Crystal & Space group & Case & Method & Remark & Result & measured \\
\hline
SnSb$_{2}$Te$_{3}$ & P$\bar{3}$m1 & - & r2SCAN+rVV10 & - & shear modulus G 8 GPa; Young's modulus of elasticity 24 GPa & - \\
CsCuPtSe$_{5}$ (cesium copper platinum selenide) & P2$_{1}$/m & - & r2SCAN+rVV10 & - & volume 26.3 A^3/atom & - \\
YZr2N3 & P-3m1 & - & r2SCAN+rVV10 & - & crystal density 6.83 g cm⁻³; formation energy with respect to competing phases 10 meV atom⁻¹; crystal binding energy relative to isolated atoms 7.15 eV per atom; density of states at the Fermi level 0.26 per eV per atom & - \\
hexagonal InGaO$_{3}$ & - & - & the study of doping limits (r2SCAN, against HSE06's band edges) & - & n-type doping limit below the CBM -1.59 eV; p-type pinning level E$_{pin}$ − E$_{VBM}$ 1.22 eV; lesser of the p-type doping limit above E$_{V}$ and the n-type doping limit below E$_{C}$ -1.59 eV & - \\
CsSmS$_{2}$ (cesium samarium sulfide) & R$\bar{3}$m & - & r2SCAN+rVV10 & - & crystal density 4.82 g cm⁻³; formation energy with respect to competing phases -153 meV atom⁻¹ & - \\
InSbSe & Pm & - & r2SCAN meta-GGA & - & r2SCAN electronic dielectric constant 8.32 & - \\
Zn4TeSe3 & P-43m & - & HSE06+D3 & - & calculated band gap 2.17 eV & - \\
harmunite (CaFe$_{2}$O$_{4}$) & - & - & r2SCAN meta-GGA & - & K$_{0}$ 178 GPa & bulk modulus = 181 GPa (synchrotron powder diffraction in a diamond anvil cell) \\
Zr2TaB6 & P6/mmm & (10-13) surface & r2SCAN meta-GGA & on (10−13), with the saddle 0.04 eV below the gas & r2SCAN activation energy for H$_{2}$ dissociation from the gas phase 0 eV & - \\
AlS (aluminum sulfide) & P6$_{3}$/mmc & - & r2SCAN+rVV10 & - & volume 21.9 A^3/atom & - \\
ZnAlAsS & Pmm2 & - & r2SCAN meta-GGA & no self-trapped carrier was found & hole self-trapping energy 0.00 eV & - \\
Fe2NiB & Pnma & (101) surface & r2SCAN meta-GGA & - & work function 4.55 eV & - \\
SC16 GaAs(111) surface & - & - & r2SCAN meta-GGA & - & CO$_{2}$ adsorption energy ΔE$_{ads}$ in the molecular state from r2SCAN -0.14 eV & - \\
NbIrTe$_{4}$ (niobium iridium telluride) & P2/m & - & r2SCAN+rVV10 & - & crystal density 8.08 g cm⁻³; formation energy with respect to competing phases 184 meV atom⁻¹; crystal binding energy relative to isolated atoms 4.35 eV per atom; density of states at the Fermi level 0.31 per eV per atom & - \\
V2TcRu & Fm-3m & (211) surface & r2SCAN meta-GGA & - & γ$_{surf}$ 3.05 J/m2 & - \\
Ca8Tm4CuIn4Se20 & P1 & no spin & r2SCAN+rVV10 & - & heat of formation -1.68 eV per atom & - \\
SrZn$_{2}$P$_{2}$ (strontium zinc phosphide) & P$\bar{3}$m1 & - & r2SCAN meta-GGA & - & K$_{0}$ 70 GPa & - \\
pyrochlore iridate Y$_{2}$Ir$_{2}$O$_{7}$ & - & - & DFT (PBEsol) & - & shear modulus G 82 GPa; Young's modulus of elasticity 218 GPa & - \\
Sc$_{2}$InSe (scandium indium selenide) & P6$_{3}$/mmc & (10$\bar{1}$1) surface plane & r2SCAN+rVV10 & - & work function 3.69 eV & - \\
perovskite DyCrO$_{3}$(121) surface & - & on: anion & r2SCAN+U & - & anion-site hydrogen adsorption energy ΔE$_{ads}$ -0.76 eV & - \\
Bi$_{3}$TaO$_{7}$ (bismuth tantalum oxide) & C222$_{1}$ & - & DD-r2SCANH with spin-orbit coupling & - & calculated band gap 3.38 eV & - \\
Ga2S5 & C2/m & (11-2) surface & r2SCAN+rVV10 & perhaps lowered by a distortion & γ$_{surf}$ 0.19 J/m2 & - \\
In$_{4}$AsTe$_{3}$ & I4/mmm & neutral missing In atom ($\mathrm{v_{In}}$) & r2SCAN+rVV10 & - & change in net magnetic moment per vacancy 0.00 μB & - \\
intermetallic Ir$_{2}$Sn$_{3}$ & P6$_{3}$/mmc & - & DFT (PBEsol) & - & K$_{0}$ 147 GPa & - \\
2H-SiC & P63mc & - & HSE06 hybrid DFT & - & calculated band gap 3.16 eV & band gap = 3.33 eV (2H, indirect, exciton gap) \\
Pt2In3 & P-3m1 & - & r2SCAN+rVV10 & - & K$_{0}$ 135 GPa & - \\
Zr$_{2}$SeS$_{2}$ & Fddd & - & r2SCAN+rVV10 & - & volume 21.2 A^3/atom & - \\
In2V2O7 & C2/m & - & r2SCAN+U & the magnetic order is undecided & max. atomic moment 0.87 μB; saturation magnetisation μ_0M_s 0.16 T; E(lowest non-FM order) − E(FM) 0.0 meV per magnetic atom & - \\
HfZr3O8 & I-42m & - & r2SCAN, of the electrons alone, at long wavelengths & - & refractive index 2.233; optical birefringence 0.126 & - \\
Bi$_{2}$Sn$_{3}$O$_{9}$ (bismuth tin oxide) & P6$_{3}$/m & - & HSE06 hybrid DFT & - & heat of formation -1.27 eV per atom & - \\
Ca$_{2}$SnO$_{4}$ (calcium tin oxide) & Pbam & (011) surface plane & r2SCAN meta-GGA & - & γ$_{surf}$ 1.38 J/m2 & - \\
BaBiO(BO$_{3}$) & Pna2$_{1}$ & - & r2SCAN meta-GGA & - & shear modulus G 30 GPa; Young's modulus of elasticity 76 GPa & - \\